Calculated properties

We ran rigid-ion Morse (force field) on tetragonal Zr2CaSrO6 (space group P4/mmm) (remark: without LO-TO splitting) and found that its highest optical phonon frequency at Γ is 920 cm⁻¹.
We ran PBE+D3(BJ) on trigonal MoVSSeTe2 (space group P3m1) and found that its electronic density of states near the Fermi level (within about 0.4 eV) is 0.346 states/eV per atom, its degree of spin polarisation around E_F is -23.49 % and its maximum local spin moment is 0.698 Bohr magnetons.
We ran GGA-PBE on wurtzite BeO (uniaxial strain ε = +3% along [0001]) and found that its calculated direct band gap is 7.350 eV. As measured, unstrained BeO (P63mc) has a band gap of 10.5 eV.
We ran GGA-PBEsol on β-FeB (space group Pnma) (biaxially strained by +0.8% in the (001) plane) and found that its unit-cell parameter a is 5.400 angstrom, its length of lattice vector b is 2.962 angstrom, its c is 3.945 angstrom, its density is 7.016 g cm⁻³, its average nearest-neighbour interatomic distance is 1.958 angstrom and its minimum first-shell distance around B is 1.797 angstrom. When FeB (Pnma) is measured, a = 5.501, b = 2.948, c = 4.06 Å (powder X-ray diffraction, on the paper's own axes). When unstrained FeB (Pnma) is measured, the density is 6.75 g/cm³.
When ZrMoS4 (space group P-6m2) is calculated with LDA+SOC (remark: doubtful), the electronic density of states near the Fermi level (within about 0.2 eV) is 0.185 states/eV per atom.
We ran DFT-LDA on MgCdZn2S4 (space group P3m1) and found that its direction-averaged hole mass m_h (harmonic mean) is 0.605 m₀.
When a sheet of SbAsSe2Te is calculated with HSE (remark: doubtful), the IP is 5.03 eV.
When rhombohedral NbZrN2 (space group R-3m) is calculated with r²SCAN, the density is 7.751 g cm⁻³ and the average nearest-neighbour interatomic distance is 2.245 angstrom.
When stannite SnMnCu2S4 (space group I-42m) (uniaxial strain ε = +1.5% along [100]) is calculated with GGA-PBE, the magnetization M is 0.61 μB/atom. In experiments on unstrained SnMnCu2S4 (I-42m), the saturation moment per atom is 0.5875 μB (in a saturating field, 1.4 K, vibrating-sample magnetometry).
When KMo2AgC2 (space group P-6m2) (-0.75% uniaxial strain along [0001]) is calculated with SevenNet-l3i5 (machine-learned potential), the strain energy is 0.424 meV atom⁻¹ and the axial stress under uniaxial loading (tensile positive) is -1.115 GPa.
We ran RPBE on TaNbC2 (space group R-3m) and found that its electronic density of states near the Fermi level (within about 0.2 eV) is 0.349 states/eV per atom and its mean magnitude of the group velocity on the Fermi surface is 7.298 10⁵ m/s.
When monoclinic Ni2PdPtSi4 (space group Pm) (biaxially strained by +2% in the (100) plane) is calculated with CHGNet 0.3.0 (machine-learned potential), the strain energy is 2.762 meV atom⁻¹ and the average in-plane normal stress (+ tensile, − compressive) is 1.408 GPa.
We ran GGA-PBEsol on monoclinic BiMnS2Cl (space group C2/m) (remark: doubtful: the gap is so narrow that the bands may be inverted) and found that its direction-averaged hole mass m_h (harmonic mean) is 0.556 m₀.
We ran GGA-PBEsol on monoclinic WTeMoO9 (space group P2/m) and found that its mean atomic volume is 14.8 Å³/atom.
We ran AM05 on In4Al4P4Sb3As (space group R3m) (+1% biaxial strain in the (0001) plane) and found that its mean atomic volume is 26.9 Å³/atom.
When In4C2Ge (space group R3m) (at 8 GPa) is calculated with rev-vdW-DF2, the mean atomic volume is 18.4 Å³/atom.
When cubic NbTaCs2S6 (space group Fm-3m) is calculated with GGA-PBE, the lowest zone-centre optic mode frequency (negative when imaginary) is -147.7 cm⁻¹.
We ran GGA-PBE on trigonal SnGe3Si8 (space group P3m1) (uniaxial strain ε = -1% along [0001]) (remark: doubtful: the gap is so narrow that the bands may be crossed or inverted) and found that its calculated direct band gap is 0.207 eV.
We ran HSE06@PBE on trigonal ZnCdSSe (space group P3m1) (uniaxial strain ε = -3.6% along [0001]) and found that its calculated direct band gap is 2.402 eV. Measurements on Cd0.5Zn0.5S0.5Se0.5 (wurtzite, P63mc) find a band gap of 2.43 eV (film, 300 K, optical transmission).
We ran PET-OMat-S (machine-learned potential) on tetragonal SnRh2V (space group I4/mmm) (biaxially strained by +0.5% in the (001) plane) and found that its strain energy is 0.665 meV atom⁻¹ and its average in-plane normal stress (+ tensile, − compressive) is 1.328 GPa.
When Cd2STe (space group P3m1) (+1% biaxial strain in the (0001) plane) is calculated with GGA-PBEsol, the out-of-plane strain normal to (0001) is -0.866 %.
When rock-salt LuTe is calculated with GGA-PBEsol (remark: without LO-TO splitting), the highest optical phonon frequency at Γ is 153 cm⁻¹.
When chalcopyrite AlAgSe2 (biaxially strained by +3% in the (110) plane) is calculated with GGA-PBE, the strain energy is 11.67 meV atom⁻¹ and the average in-plane normal stress (+ tensile, − compressive) is 2.448 GPa.
We ran PET-OMat-S (machine-learned potential) on MnFe2CoNi8 (space group P4mm) and found that its polycrystalline shear modulus in the Voigt-Reuss-Hill approximation is 93.23 GPa, its VRH-averaged elastic modulus E is 236.8 GPa, its second-order elastic constant C11 is 238.8 GPa, its second-order elastic constant C12 is 140.4 GPa, its second-order elastic constant C13 is 133.1 GPa and its second-order elastic constant C33 is 252.0 GPa.